Calculated properties

With r2SCAN, Reuss's bound, as under hydrostatic pressure, we obtain for gillespite I (BaFeSi$_4$O$_{10}$) an incompressibility of 83 GPa. As measured, it has a bulk modulus of 62 GPa (gillespite I (tetragonal), single crystal, isothermal, static compression). Calculations on calcite-type FeCO$_3$ with BEEF-vdW, Reuss's bound, as under hydrostatic pressure yield an incompressibility of 93 GPa. When FeCO3 (R-3c) is measured, the bulk modulus is 117 GPa. Calculations on chalcopyrite CdGeAs$_2$ with r2SCAN+rVV10, Reuss's bound at 300 K yield an incompressibility of 62 GPa. Measurements on it find a bulk modulus of 69.7 GPa. With rev-vdW-DF2, Reuss's bound, as under hydrostatic pressure, we obtain for rhombohedral Bi2Te3 (R-3m) an incompressibility of 27 GPa. Experimentally, Bi2Te3 (R-3m) has a bulk modulus of 32.5 GPa (alpha, rhombohedral tetradymite). With HSE06+D3, we obtain for MnP-type CrAs an incompressibility of 114 GPa. Calculations on cubic TiC (at the r²SCAN equilibrium geometry) with RPA yield an incompressibility of 260 GPa. When it is measured, the bulk modulus is 242.2 GPa (NaCl structure, from elastic constants). With r2SCAN+D3, we obtain for Cs2AgBiBr6 (Fm-3m) an incompressibility of 26 GPa. Experiment gives it a bulk modulus of 27.3 GPa. With optB86b-vdW, Reuss's bound, as under hydrostatic pressure, we obtain for strontianite (SrCO$_3$) (#62) an incompressibility of 61 GPa. Measurements on it find a bulk modulus of 59 GPa (strontianite (aragonite type), single crystal, 298 K, adiabatic, aggregate from single-crystal stiffnesses, Brillouin spectroscopy). With vdW-DF-cx, we obtain for Al an incompressibility of 81 GPa. When it is measured, the bulk modulus is 72.2 GPa (300 K). With optB88-vdW, we obtain for Er (#194) an incompressibility of 46 GPa. When it is measured, the bulk modulus is 44.4 GPa (CRC handbook value). With DFT-LDA, we obtain for alpha-As$_2$Te$_3$ (#12) an incompressibility of 38 GPa. Measurements on As2Te3 (C2/m) find a bulk modulus of 24 GPa (powder, high-pressure X-ray diffraction). With HSE06+D3, Reuss's bound, as under hydrostatic pressure, we obtain for calcite-type ZnCO$_3$ an incompressibility of 132 GPa. In experiments on it, the bulk modulus is 124 GPa (compression equation of state).